First-principles data

[PET-OMat-S (machine-learned potential)] tetragonal Fe2MnPd3 (P4/mmm, tetragonal): lowest zone-center optical phonon frequency (negative if imaginary) = 78.66 cm-1
[DFT-PBEsol] Cs2RbYCl6 (Fm-3m): electron effective mass = 0.44 m_0
[r2SCAN+rVV10] monoclinic Mo3SeTe7W (Pm, monoclinic), (001) in-plane biaxial strain of +2.4%: electronic density of states near the Fermi level (within about 0.4 eV) = 0.342 states/eV per atom
[DFT-PBEsol] zinc-blende CdS (F-43m, cubic), uniaxial strain ∥ [001]: -1.5% (remark: doubtful): one-third of the trace of the high-frequency dielectric tensor = 6.479, long-wavelength index of refraction (isotropic average) = 2.545; vs experiment: unstrained CdS (hawleyite, F-43m): refractive index = 2.5 (at 589 nm); unstrained CdS (zincblende, F-43m): electronic permittivity = 5.27
[DFT-PBEsol] YNbO4 (P-4m2): V/N = 11.2 Å^3/atom; vs experiment: YNbO4 (C2/c): volume = 12.36 Å³/atom (diffraction)
[DFT (LDA)] monoclinic Au2PdPt (P2/m, monoclinic), uniaxial strain ∥ [100]: +1.5% (remark: doubtful: the average over energy may be far from the value at the Fermi level itself, and can even change the other way): electronic density of states near the Fermi level (within about 0.4 eV) = 0.635 states/eV per atom
[DFT (LDA)] tetragonal N4TiVZr2 (P4mm, tetragonal): net magnetic moment μ = 0.08 μ_B/atom
[PBE+D3(BJ)] WMoTe4 (P21/m), +1.5% shear strain between [100] and [010]: electronic density of states near the Fermi level (within about 0.4 eV) = 0.334 states/eV per atom, energy relative to the unstrained structure = 0.913 meV atom⁻¹, σ_shear = 0.802 GPa
[GFN1-xTB (tight binding)] WMoS4 (P-6m2), +1.5% uniaxial strain along [0001] (remark: doubtful: it relaxed to a cell whose proportions differ from the given one's by over 8%): calculated E_gap = 0.94 eV; vs experiment: unstrained WMoS4 (alloy, P63/mmc): band gap = 1.4 eV (photoluminescence at ambient conditions)
[DFT-PBE] trigonal MoN2Zr (P-3m1, trigonal), +3% (11-20) biaxial strain, out-of-plane dimension fixed (remark: doubtful): ⟨v_F⟩ = 3.177 10⁵ m/s
[DFT (LDA)] MoVN2 (P4/mmm), on the lattice of ZrVN2 (remark: doubtful): net magnetic moment μ = 0.17 μ_B/atom
[r2SCAN+rVV10] monoclinic Al2GaInN8Sc4 (P2/m, monoclinic), ε = +2% along [010], all other strain components zero: orientationally averaged effective hole mass (harmonic average) = 0.335 m_0
[DFT-PBE] orthorhombic Hf2O8SiSn (Cmm2, orthorhombic), (010) in-plane biaxial strain of +1.5%: electron effective mass = 0.42 m_0
[DFT-PBEsol] NbV3Si4 (Pmmm): V/N = 13.3 Å^3/atom
[DFT-PBEsol] rhombohedral Li9NP2 (R-3m, rhombohedral), (10-10) in-plane biaxial strain of +3% (remark: doubtful): ε(0) = 12.1
[DFT-PBE] NbPdSe6Ta, atomically thin sheet, strained +2.4% along both in-plane axes: work function φ = 5.30 eV
[HSEsol] monoclinic GeSe8Si2Sn (P2, monoclinic): calculated E_g^dir = 2.167 eV
[DFT-PBEsol] tetragonal GaLaO4Sr (I4mm, tetragonal): ε(0) = 31.9; vs experiment: GaLaO4Sr (tetragonal): static permittivity = 22 (microwave frequencies)
[DFT (LDA)] rutile HfO2 (P42/mnm), +1.6% biaxial strain in the (001) plane, other dimensions held: electron effective mass = 0.72 m_0
[DFT-PBEsol] orthorhombic AsBInSb (Pmm2, orthorhombic), (001) in-plane biaxial strain of -1%: maximum distance from B to its first-shell neighbors = 2.055 angstrom, strain perpendicular to the (001) plane = 1.094 %
[DFT-PBEsol] hcp Hf (P63/mmc) (remark: without LO-TO splitting): highest optical phonon frequency at Γ = 106 cm-1
[DFT-PBEsol] CrFeCo2N4 (Cm): electronic density of states near the Fermi level (within about 0.2 eV) = 0.698 states/eV per atom
[PBE+U] monoclinic KNiO3Rb2 (P21/c, monoclinic): maximum site-projected spin moment = 1.990 μB
[PW91] monoclinic Ag3In2Sn2 (C2/m, monoclinic), shear strain of +2.25% between the [100] and [010] directions: electronic density of states near the Fermi level (within about 0.2 eV) = 0.344 states/eV per atom, energy relative to the unstrained structure = 0.077 meV atom⁻¹, σ_shear = 0.124 GPa
[PET-OMat-S (machine-learned potential)] trigonal CMnSV (P3m1, trigonal), (0001) in-plane biaxial strain of +1.2%: V/N = 11.4 Å^3/atom
[DFT (LDA)] monoclinic AlIn5PSb5 (Cm, monoclinic), uniaxial strain ∥ [100]: +1%: lattice constant a = 19.57 angstrom, lattice parameter b = 4.442 angstrom, lattice constant c = 8.893 angstrom, D_calc = 5.480 g/cm3, mean nearest-neighbour distance = 2.669 angstrom, shortest P–neighbor distance in the first coordination shell = 2.556 angstrom
[DFT-PBEsol] anatase O2Ti, (001) in-plane biaxial strain of +1.5% (remark: without LO-TO splitting): highest optical phonon frequency at Γ = 586 cm-1; vs experiment: unstrained O2Ti (anatase, I41/amd): highest zone-centre phonon = 639 cm⁻¹ (powder, Raman)
[PBE0@PBE] rhombohedral La4O12Zr3 (R-3, rhombohedral), (10-10) in-plane biaxial strain of +1.6%: calculated E_gap = 6.69 eV
[SCAN] SrNi2As2 (P4/nmm): electronic density of states near the Fermi level (within about 0.2 eV) = 0.607 states/eV per atom
[DFT-PBEsol] orthorhombic NaNbO3 (Amm2, orthorhombic), uniaxial strain ∥ [010]: -2% (remark: doubtful): orientationally averaged effective hole mass (harmonic average) = 1.612 m_0
[revPBE] TaVN2 (Pmm2) (remark: doubtful): electronic density of states near the Fermi level (within about 0.2 eV) = 0.092 states/eV per atom
[SevenNet-0 (machine-learned potential)] rhombohedral BaCl2F2Pb (R-3m, rhombohedral): V/N = 26.7 Å^3/atom